Computed values

CsPO3 in P21/c | HSE06 | theoretical Eg: 7.29 eV
SnGeO3 in R-3 | r2SCAN | theoretical Eg: 2.77 eV
RbAs4O6Br in P6/mmm | HSE06 | theoretical Eg: 4.33 eV
orthorhombic Na3GaP2 in No. 72 | r2SCAN | theoretical Eg: 1.47 eV
rhombohedral K2SrBe2H8 in No. 166 | r²SCAN+rVV10 | theoretical Eg: 4.84 eV
hexagonal GeH in No. 186 | r²SCAN+D4 | theoretical Eg: 1.33 eV
orthorhombic CaLa2H4O2 in No. 44 | r2SCAN | theoretical Eg: 2.96 eV
tetragonal LaFeN2 in No. 122 | HSE06 | theoretical Eg: 1.89 eV
tetragonal Cs2PtP2 in No. 139 | HSE06 | theoretical Eg: 0.95 eV
cubic Ra2ZnF6 in No. 225 | HSE06 | theoretical Eg: 7.39 eV
orthorhombic InHfS3Cl in No. 51 | HSE06 | theoretical Eg: 2.19 eV
trigonal Y2O2Se in No. 164 | r2SCAN | theoretical Eg: 2.56 eV
orthorhombic CsGeIBr2 in No. 19 | HSE06 | theoretical Eg: 3.36 eV
trigonal BiSnSbO6 in No. 149 | HSE06 | theoretical Eg: 3.49 eV [measured: BiSnSbO6 (cubic pyrochlore, Fd-3m): band gap = 2.83 eV (powder, UV-vis diffuse reflectance)]
rhombohedral Bi4Se2S in No. 166 | HSE06 | theoretical Eg: 0.00 eV
CsAsS2O8 in P1 | DD-RSH-CAM with spin-orbit coupling | theoretical Eg: 9.02 eV
GaSe in P-3m1 | DD-RSH-CAM with spin-orbit coupling | theoretical Eg: 2.06 eV [measured: GaSe (P-6m2): band gap = 1.94 eV (band-edge photoluminescence peak)]
rhombohedral Pb2PoSe in No. 166 | HSE06 | theoretical Eg: 0.64 eV
hexagonal Nb3AsCl6 in No. 174 | r²SCAN+rVV10 | theoretical Eg: 0.68 eV
scheelite-type NaLaMo2O8 in I-4 | HSE06 | theoretical Eg: 4.99 eV
monoclinic NaNbN2 in No. 13 | HSE06 | theoretical Eg: 2.24 eV
triclinic (C4H5O2N3)(NH3) in No. 1 | HSE06+D3 | theoretical Eg: 3.32 eV
3R-AgFeO2 | r²SCAN+rVV10 | theoretical Eg: 0.91 eV [measured: optical gap = 1.82 eV (3-layer polytype, powder, diffuse reflectance)]
monoclinic CsAg3S2 in No. 12 | HSE06 | theoretical Eg: 1.32 eV